{"formula": "MgHgTe2", "sg": "Pmn21", "case": "+1.5% uniaxial strain along [010], other dimensions held", "xc": "TPSSh", "theoretical energy gap [eV]": 1.22}
{"formula": "Ir7Sn", "sg": "Fm-3m", "case": "+2.4% uniaxial strain along [110], other dimensions held", "xc": "DFT (r2SCAN)", "mean nearest-neighbor separation [Å]": 2.760, "shortest Ir–neighbor distance in the first coordination shell [Å]": 2.760, "longest Ir–neighbour distance in the first coordination sphere [Å]": 2.826}
{"formula": "Ta15Ru", "sg": "Pm-3m", "case": "at 10 GPa", "xc": "DFT (r2SCAN)", "cell volume per atom [Å³ per atom]": 17.0}
{"formula": "monoclinic MgSnAs2O8", "sg": "C2/m", "case": "with the lattice vectors of MgSnP2O8", "xc": "DFT (PBEsol)", "CBM effective mass [m_0]": 0.36}
{"formula": "HfSnS4", "sg": "C2/m", "case": "-1.5% biaxial strain in the (100) plane", "xc": "rev-vdW-DF2", "theoretical energy gap [eV]": 0.00}
{"formula": "cubic Ru3GaC", "sg": "Pm-3m", "case": "with the lattice vectors of Co3GaC", "xc": "BLYP", "theoretical energy gap [eV]": 0.00}
{"formula": "monoclinic Mg2Cd4Se4TeS", "sg": "Cm", "case": "with the lattice vectors of Mg2Zn4Se4TeS", "xc": "DFT (PBEsol)", "remark": "doubtful: a control may not isolate what it is meant to, or may not be quite as described", "theoretical E_g^dir [eV]": 1.071}
{"formula": "orthorhombic Sn2BiSbS5", "sg": "Cmc2_1", "xc": "DFT-LDA", "remark": "doubtful: it includes the strain energy of another functional's geometry", "formation energy per atom [eV atom⁻¹]": -0.40}
{"formula": "rhombohedral Ti4C3Bi", "sg": "R-3m", "xc": "DFT (PBEsol)", "formation energy per atom [eV atom⁻¹]": -0.75}
{"formula": "rhombohedral Eu3HgSTe3", "sg": "R3m", "case": "+3% (11-20) biaxial strain, out-of-plane dimension fixed", "xc": "hybrid DFT (HSE06)", "max. atomic spin moment m_s [μB]": 6.969}
{"formula": "tetragonal NbCu8", "sg": "I4/mmm", "case": "with the lattice vectors of NbRh8", "xc": "DFT (r2SCAN)", "mean nearest-neighbor separation [Å]": 2.681, "mean distance d_avg of the 12 nearest atoms from the Cu site [Å]": 2.712}
{"formula": "monoclinic BaPb2Ag3O6", "sg": "C2/m", "xc": "optB88-vdW", "N(E) within ~0.4 eV of E_F [states/eV per atom]": 0.295}
{"formula": "triclinic C10H8N2S", "sg": "P-1", "case": "1.5 GPa", "experiment": "C10H8N2S (P-1): a = 5.628, b = 8.359, c = 10.3 Å (120 K, X-ray diffraction, on the paper's own axes)", "xc": "r²SCAN+D3(BJ)", "cell parameter a [Å]": 5.405, "unit-cell parameter b [Å]": 7.759, "length of lattice vector c [Å]": 10.10, "calculated density [g/cm^3]": 1.624, "mean nearest-neighbor separation [Å]": 1.168, "shortest H–neighbor distance in the first coordination shell [Å]": 1.077}
{"formula": "trigonal H2Ca2O3", "sg": "P-3m1", "case": "uniaxial [11-20] strain of +0.8%", "xc": "HLE17", "CBM effective mass [m_0]": 0.61}
{"formula": "monoclinic SiMnSe4", "sg": "C2/m", "case": "biaxial ε_∥ = +1%, (100) plane", "xc": "optB86b-vdW", "net magnetic moment μ [μB/atom]": 0.46}
{"formula": "CsVN2", "sg": "Fd-3m", "xc": "vdW-DF3-opt1", "cell volume per atom [Å³ per atom]": 17.8}
{"formula": "ZrGe3", "sg": "Cmcm", "xc": "PET-MAD-S 1.6 (machine-learned potential)", "cell volume per atom [Å³ per atom]": 18.4}
{"formula": "C2H2N6O4", "sg": "P21/c", "case": "at 2 GPa", "xc": "r²SCAN+D3(BJ)", "minimum optical phonon frequency ω_min at the Γ point (imaginary modes negative) [1/cm]": 47.89}
{"formula": "cubic Cs2LiNF6", "sg": "Fm-3m", "xc": "hybrid DFT (HSE06)", "cell parameter a [Å]": 8.489, "calculated density [g/cm^3]": 4.351, "mean nearest-neighbor separation [Å]": 2.124, "shortest N–neighbor distance in the first coordination shell [Å]": 1.827, "longest N–neighbour distance in the first coordination sphere [Å]": 1.827}
{"formula": "CaTl2Po4", "sg": "I4/mmm", "xc": "PET-MAD-S 1.6 (machine-learned potential)", "bulk modulus K [GPa]": 29}
{"formula": "tetragonal Mg4Sb2N", "sg": "I4/mmm", "xc": "PET-OMat-S (machine-learned potential)", "cell volume per atom [Å³ per atom]": 19.8}
{"formula": "cubic Au2CoSn", "sg": "F-43m", "xc": "DFT (PBEsol)", "N(E) within ~0.2 eV of E_F [states/eV per atom]": 0.848, "mean magnitude of the group velocity on the Fermi surface [10⁵ m/s]": 3.684, "spin polarization P close to the Fermi level [%]": -44.84, "max. atomic spin moment m_s [μB]": 1.173, "total-energy difference E − E_P4/mmm [meV/atom]": -36.38}
{"formula": "trigonal CdZn5Se4Te2", "sg": "P31m", "case": "biaxial ε_∥ = +0.8%, (0001) plane", "xc": "DFT (r2SCAN)", "CBM effective mass [m_0]": 0.12}
{"formula": "trigonal BaFeS2O8", "sg": "P-3m1", "case": "uniaxial [0001] strain of +1.5%", "xc": "MS-PBEl", "max. atomic spin moment m_s [μB]": 3.705}
{"formula": "tetragonal VBSbO", "sg": "P4/nmm", "xc": "PBEsol+DMFT", "largest screened d-shell local moment in the paramagnetic phase [μB]": 2.748, "largest equal-time local magnetic moment of any d shell [μB]": 2.875}
{"formula": "orthorhombic MnBr2Cl", "sg": "Ama2", "xc": "HSE12", "theoretical energy gap [eV]": 0.00}
{"formula": "cubic Rb3ScF6", "sg": "Fm-3m", "xc": "DFT (r2SCAN)", "cell volume per atom [Å³ per atom]": 19.8}
{"formula": "L21 Co2FeAl", "case": "biaxial ε_∥ = +0.8%, (110) plane", "experiment": "unstrained Co2FeAl (Fm-3m): saturation moment per atom 1.175 μB (polycrystal, 10 K, M-H loop)", "xc": "DFT (PBEsol)", "net magnetic moment μ [μB/atom]": 1.24}
{"formula": "trigonal Rh2Al2Si", "sg": "P-3m1", "xc": "DFT (PBEsol)", "minimum optical phonon frequency ω_min at the Γ point (imaginary modes negative) [1/cm]": 191.6}
{"formula": "C40 CrSi2", "sg": "P6222", "case": "+2% uniaxial strain along [11-20], other dimensions held", "experiment": "unstrained CrSi2 (C40, P6222): band gap 0.35 eV (single crystal)", "xc": "hybrid DFT (HSE06)", "theoretical energy gap [eV]": 1.37}
{"formula": "tetragonal Pt4CuZn3", "sg": "I4/mmm", "xc": "DFT (PBEsol)", "C33 [GPa]": 230.5, "C44 [GPa]": 96.36, "polycrystalline Poisson's ratio ν (Hill average)": 0.349, "longitudinal wave velocity of the polycrystalline aggregate [km s⁻¹]": 4.392, "aggregate shear-wave velocity V_S [km s⁻¹]": 2.113, "θ_D from the mean sound velocity [K]": 295.0}
{"formula": "trigonal Mg3Nb6O11", "sg": "P-3m1", "case": "biaxial ε_∥ = -0.75%, (10-10) plane", "xc": "DFT (r2SCAN)", "energy relative to the unstrained structure [meV/atom]": 1.688, "mean in-plane normal stress in the tension-positive convention [GPa]": -2.795}